At the HSE06 hybrid DFT level, Cu2SiSe3 (Cc) shows a calculated E_gap of 1.45 eV.
At the HSE06 hybrid DFT level, NaAu(CN)2 (R-3m) shows a calculated E_gap of 3.10 eV.
At the HSE06 hybrid DFT level, LiBiSe2 (P4/mmm) shows a calculated E_gap of 0.00 eV.
At the HSE06 hybrid DFT level, RbCd4As3 (P4/mmm) shows a calculated E_gap of 0.62 eV.
At the r²SCAN+U level, Ca2CoMoO6 (R3) shows a calculated E_gap of 1.94 eV.
At the HSE06 hybrid DFT level, Ag3V5O14 (P31m) shows a calculated E_gap of 3.30 eV.
At the r²SCAN+rVV10 level, NaAgSb2O6 (R3) shows a calculated E_gap of 1.28 eV.
At the r²SCAN+D4 level, nitrogen oxychloride (Pnma) shows a calculated E_gap of 2.27 eV.
At the HSE06 hybrid DFT level, vacancy-ordered double perovskite cesium hexabromopalladate shows a calculated E_gap of 1.50 eV. Experiment gives it a band gap of 1.58 eV (single crystal, diffuse reflectance).
At the HSE06 hybrid DFT level, CaBePH (P4/nmm) shows a calculated E_gap of 1.82 eV.
According to r²SCAN+rVV10, silver nitrite (Imm2) has a calculated E_gap of 1.35 eV.
At the r2SCAN meta-GGA level, rubidium metaborate (R-3m) shows a calculated E_gap of 4.91 eV.